Crystal  Space group  Case  Functional  Remark  Result  experiment
NaYS2  R-3m  Sr substituting for Na, 1 in 7  DFT (r2SCAN)  -  calculated largest E$_{g}$ near the Fermi energy 2.595 eV; calculated energy gap between occupied and unoccupied states 0.000 eV  NaYS2 (R-3m): band gap = 4.01 eV (doped, band edge in photoluminescence excitation)
PbSi$_{3}$Ge$_{4}$  P-4m2  V$_\text{Ge}^{×}$ (next to 4 Si), supercell size: 32 atoms, reference: pure elements  revPBE  doubtful: it includes the strain energy of another functional's geometry  formation energy E$_{f}$ -0.38 eV  -